According to HSE06 hybrid DFT, monoclinic Tl2Ga3P3S3 in Pm has a V/N of 23.8 Å³ per atom.
According to r2SCAN meta-GGA, rhombohedral ordered Hg0.4Zn0.6S0.6Te0.4 in R3m has a V/N of 25.5 Å³ per atom.
At the WC level, tetragonal Ta-Au compound TaAu5 in P4/mmm shows a V/N of 17.4 Å³ per atom.
At the r2SCAN meta-GGA level, L12 Pt3Ni shows a V/N of 14.3 Å³ per atom.
At the DFT (PBEsol) level, hexagonal silver aluminate (AgAlO2) in P63/mmc (under uniaxial strain of +2.25% in the [1-100] direction) shows a V/N of 11.1 Å³ per atom. Experiment gives unstrained AgAlO2 (P63/mmc) a volume of 11.09 Å³/atom (diffraction).
At the DFT (PBEsol) level, rhombohedral ordered In0.8Al0.2P0.8Sb0.2 in R3m shows a V/N of 26.0 Å³ per atom.
According to PBEsol+U+D3(BJ)-ATM, trigonal beryllium zinc sulfide (BeZn2S3) in P3m1 (at 1 gigapascals) has a V/N of 17.1 Å³ per atom.
According to BEEF-vdW, orthorhombic aluminum gallium telluride (AlGaTe3) in Cmc21 has a V/N of 31.8 Å³ per atom.
According to TPSSh, cubic barium ruthenium hydride (Ba2RuH6) in Fm-3m has a V/N of 14.1 Å³ per atom.
According to r2SCAN meta-GGA, Zn2MoO5 in C2 (at 6 GPa) has a V/N of 11.6 Å³ per atom.
At the SevenNet-0 (machine-learned potential) level, MgIn2 in Cmmm shows a V/N of 25.0 Å³ per atom.
According to MACE-MPA-0 (machine-learned potential), tetragonal ordered Sn0.5Ge0.25Si0.25 in P-4m2 (at 8 gigapascals) has a V/N of 25.4 Å³ per atom.
At the r2SCAN+rVV10 level, Sn2Ge2SeTe3 in R3m shows a V/N of 28.4 Å³ per atom.
According to SevenNet-l3i5+D3(BJ) (machine-learned potential), rhombohedral MgYInSiO6 in R3 has a V/N of 10.4 Å³ per atom.
At the PBEsol+D3 level, monoclinic Zn2SnSeS3 in Cm shows a V/N of 22.0 Å³ per atom.
At the DFT (PBEsol) level, monoclinic ordered Mg0.25Zn0.75S0.75Se0.25 in Cm shows a V/N of 20.8 Å³ per atom.
According to optB88-vdW, hexagonal tin selenide (Sn2Se) in P63/mmc has a V/N of 27.3 Å³ per atom.
According to r2SCAN+D3(BJ), rhombohedral ZnSnAsSb in R3m has a V/N of 27.8 Å³ per atom.
According to DFT (PBEsol), La2W4PbSiGe2C2 in I4mm has a V/N of 17.2 Å³ per atom.
According to r2SCAN+SOC, tetragonal barium aluminum germanide (Ba2Al7Ge) in P-4m2 has a V/N of 23.6 Å³ per atom.
According to r2SCAN+rVV10, BaIrNiCu in R3m (+1.6% biaxial strain in the (0001) plane) has a V/N of 21.2 Å³ per atom.
At the SOGGA level, tetragonal silver lithium aluminum selenide (AgLiAl2Se4) in I-4 shows a V/N of 23.2 Å³ per atom.
According to optB88-vdW, monoclinic InSbSe4 in C2/m has a V/N of 26.3 Å³ per atom.
At the r2SCAN meta-GGA level, rhombohedral IGZO (InGaZnO4) in R3m (-2% equibiaxial strain in (0001)) shows a V/N of 11.5 Å³ per atom.
According to mBEEF, hexagonal zirconium sulfide (Zr2S) in P63/mmc has a V/N of 20.3 Å³ per atom.
According to DFT (PBEsol), ZrPt3B in Pm-3m has a V/N of 15.2 Å³ per atom.
According to HSE06 hybrid DFT, monoclinic Nb-Ni-Ru compound Nb8Ni3Ru in C2/m (-2% equibiaxial strain in (001)) has a V/N of 15.3 Å³ per atom.
According to HSEsol+SOC, chalcopyrite-type zinc germanium phosphide (+1% equibiaxial strain in (110)) has a V/N of 19.9 Å³ per atom. As measured, unstrained ZnGeP2 (I-42d) has a volume of 20.05 Å³/atom (diffraction).
At the MS-PBEl level, tetragonal hafnium silicide (Hf3Si2) in P4/mbm (-0.5% equibiaxial strain in (001)) shows a V/N of 17.7 Å³ per atom.
At the MS1 level, orthorhombic Ru-Ga compound RuGa2 in Fddd shows a V/N of 13.9 Å³ per atom.
According to DFT-LDA, Pb4CdSTe4 in R-3m (-0.8% biaxial strain in the (0001) plane) has a V/N of 29.8 Å³ per atom.
According to WC, hexagonal hafnium nitride (HfN) in P63/mmc has a V/N of 11.5 Å³ per atom. Experimentally, HfN (Fm-3m) has a volume of 11.53 Å³/atom (diffraction).